Computed values

K3Cr2P3S12 in P21/c by BEEF-vdW (remark: it relaxed far from the starting structure; in its own antiferromagnetic order) => magnetic moment 0.0 μB/atom
YNiC₂ in Amm2, orthorhombic by HSEsol => lattice constant a 3.552 Å, lattice constant b 4.445 Å, lattice constant c 5.942 Å [experimental value: a = 3.573, b = 4.508, c = 6.035 Å (orthorhombic CeNiC2-type, Amm2 setting, powder XRD, on the paper's own axes)]
yttrium gallium garnet (Y₃Ga₅O₁₂) in Ia3̄d, cubic, on the r2SCAN structure by DD-RSH-CAM with spin-orbit coupling => calculated band gap 6.8 eV [experimental value: band gap = 6.6 eV (garnet, 298 K)]
lead(II) oxide (PbO) in P4/nmm, tetragonal by r2SCANh => formation energy -1.2 eV/atom [experimental value: formation enthalpy = -219 kJ/mol (litharge (red), 298.15 K)]
ruthenium(IV) oxide (RuO₂) in Pa3̄, cubic by PBE+D3 => volume 10 Å³/atom [experimental value: RuO2 (P42/mnm): volume = 10.46 Å³/atom (diffraction)]
FeTe₂O₅Br in P2₁/c, monoclinic by MS2 => formation energy -1.1 eV/atom
zinc-blende ZnSe by B3LYP (remark: without LO-TO splitting) => highest zone-center phonon 190 cm-1 [experimental value: highest zone-centre phonon = 205 cm⁻¹ (zinc blende, powder, 300 K, Raman scattering)]
D022 VNi₃ by RPBE => magnetic moment 0.0 μB/atom